Calculated properties

MnFe (space group R-3m); DFT-r2SCAN; net spin moment 2.23 Bohr magnetons per atom
SnCr3La (space group #11); DFT-r2SCAN; density 6.57 g/cc; energy above the convex hull of competing phases 79 meV per atom; crystal binding energy relative to isolated atoms 3.82 eV per atom; DOS at the Fermi level 0.33 per eV per atom
TaGe9 (space group #65); DFT-r2SCAN; cell volume per atom 22.1 A^3/atom
Mn3O2(SO4) (space group R3); r2SCAN+U; density 3.32 g/cc; energy above the convex hull of competing phases 169 meV per atom
Al3O4 (space group P1); DFT-r2SCAN; density 3.63 g/cc; energy above the convex hull of competing phases 70 meV per atom; crystal binding energy relative to isolated atoms 6.24 eV per atom; DOS at the Fermi level 0.04 per eV per atom
CdNaOF (space group #123); r2SCAN+rVV10; cell volume per atom 12.5 A^3/atom
Bi3V (space group #62); r2SCAN+rVV10; density 9.58 g/cc; energy above the convex hull of competing phases 108 meV per atom; crystal binding energy relative to isolated atoms 3.05 eV per atom; DOS at the Fermi level 0.47 per eV per atom
Ni5SrP3 (space group #63); DFT-r2SCAN; B_0 155 GPa
CaAl2O4 (space group P21/c), (100) surface, another cut; DFT-r2SCAN; specific surface energy 1.41 J/m2
tungsten dinitride (space group #187); DFT-r2SCAN; calculated E_g (direct) 1.56 eV
BiPb2O6 (space group #147); DFT-r2SCAN; B_0 100 GPa
BaSc2O4 (space group C2/c); DFT-r2SCAN; cell volume per atom 14.0 A^3/atom [experimental value: volume 14.01 Å³/atom (diffraction)]
LuMgN5O15 (space group #1); GW (G₀W₀@r2SCAN); calculated energy band gap 8.28 eV
Ta2MoO7 (space group P21/c); r2SCAN+U+rVV10; cell volume per atom 11.7 A^3/atom
Fe3VSc2(11-22) (space group #194); DFT-r2SCAN; specific surface energy 1.98 J/m2
VNb2O5 (space group #29); r2SCAN+U; cell volume per atom 11.5 A^3/atom